Computed values

Calculations on neutral interstitial Te (Te_i) in ReSTe (I-4m2) (24-atom supercell) with LAK yield a computed widest band gap in the vicinity of the Fermi level of 0.269 eV and a computed gap between the highest occupied and lowest unoccupied levels of 0.269 eV.

Calculations on I substituting for Te in W2Se3Te (P3m1) (1 in 4) with r²SCAN+rVV10 yield a computed widest band gap in the vicinity of the Fermi level of 0.748 eV and a computed gap between the highest occupied and lowest unoccupied levels of 0.000 eV.

With HSE06@PBE, we obtain for neutral interstitial N (N_i) in beta-Si3N4 (P63/m) (28-atom supercell) (remark: doubtful) a computed widest band gap in the vicinity of the Fermi level of 2.212 eV. In experiments on undoped Si3N4 (amorphous), the band gap is 5.0 eV (stoichiometric).

Calculations on ordered AlAs0.75Sb0.25 (Amm2) with r²SCAN yield a computed widest band gap in the vicinity of the Fermi level of 1.129 eV and a computed gap between the highest occupied and lowest unoccupied levels of 1.129 eV.

With HSE06, we obtain for Sn at the As position (SnAs) (next to 4 Ga) in Ga2AlPAs2 (P3m1) (on 1 of 8 sublattice sites) a computed widest band gap in the vicinity of the Fermi level of 0.568 eV and a computed gap between the highest occupied and lowest unoccupied levels of 0.000 eV.

Calculations on Sr2Ta2O7 (Fd-3m) with PBE yield a computed widest band gap in the vicinity of the Fermi level of 1.709 eV and a computed gap between the highest occupied and lowest unoccupied levels of 1.709 eV. In experiments on Sr2Ta2O7 (Cmcm), the band gap is 4.6 eV (powder).

Calculations on In substituting for Mn in wolframite-type MnMoO4 (P2/c) (1 in 4) with vdW-DF-C09 (remark: not the ground state) yield a computed widest band gap in the vicinity of the Fermi level of 0.250 eV and a computed gap between the highest occupied and lowest unoccupied levels of 0.000 eV.

With HSE06, we obtain for ordered W0.25Mo0.75SSe (P3m1) a computed widest band gap in the vicinity of the Fermi level of 1.058 eV and a computed gap between the highest occupied and lowest unoccupied levels of 1.058 eV.

With PBE0@PBE, we obtain for neutral interstitial Zn (Zn_i) in ordered Mg0.75Zn0.25O (P-6m2) (32-atom supercell) a computed widest band gap in the vicinity of the Fermi level of 3.246 eV and a computed gap between the highest occupied and lowest unoccupied levels of 3.246 eV.

Calculations on a neutral missing S atom (VS) (site 2 of 2) in MgS (P63mc) (32-atom supercell) with PBE+D3 yield a computed widest band gap in the vicinity of the Fermi level of 1.743 eV and a computed gap between the highest occupied and lowest unoccupied levels of 1.743 eV.

Calculations on V substituting for Ti in HfTiCl8 (P2) (1 in 4) with r²SCAN+rVV10 yield a computed widest band gap in the vicinity of the Fermi level of 0.846 eV and a computed gap between the highest occupied and lowest unoccupied levels of 0.815 eV.

Calculations on Zn2Sn3O8 (P63mc) with LDA yield a computed widest band gap in the vicinity of the Fermi level of 1.327 eV and a computed gap between the highest occupied and lowest unoccupied levels of 1.327 eV.

With HSE06@PBE, we obtain for neutral interstitial Si (Si_i) in ordered Ge2.5Si0.5N4 (I-4) (28-atom supercell) a computed widest band gap in the vicinity of the Fermi level of 2.073 eV and a computed gap between the highest occupied and lowest unoccupied levels of 2.073 eV.

Calculations on ordered In0.5Ga0.5N (P3m1) with PBE yield a computed widest band gap in the vicinity of the Fermi level of 0.441 eV and a computed gap between the highest occupied and lowest unoccupied levels of 0.441 eV. Experimentally, In0.5Ga0.5N (alloy, wurtzite, P63mc) has a band gap of 1.75 eV (film, 295 K, optical absorption).

With HSE06@PBE, we obtain for a neutral Al vacancy (4-fold site) in theta-Al2O3 (C2/m) (30-atom cell) a computed widest band gap in the vicinity of the Fermi level of 4.394 eV, a computed gap between the highest occupied and lowest unoccupied levels of 0.706 eV, a net spin magnetic moment per cell of 3 μ_B and a largest local magnetic moment (spin contribution) of 0.449 μ_B. Measurements on undoped Al2O3 (θ, C2/m) find a band gap of 7.4 eV.

Calculations on Ti at the Sc position (TiSc) (site 1 of 2) in ordered Sc0.6In0.4N (Immm) (on 1 of 9 sublattice sites) with LDA yield a computed widest band gap in the vicinity of the Fermi level of 0.804 eV and a computed gap between the highest occupied and lowest unoccupied levels of 0.000 eV.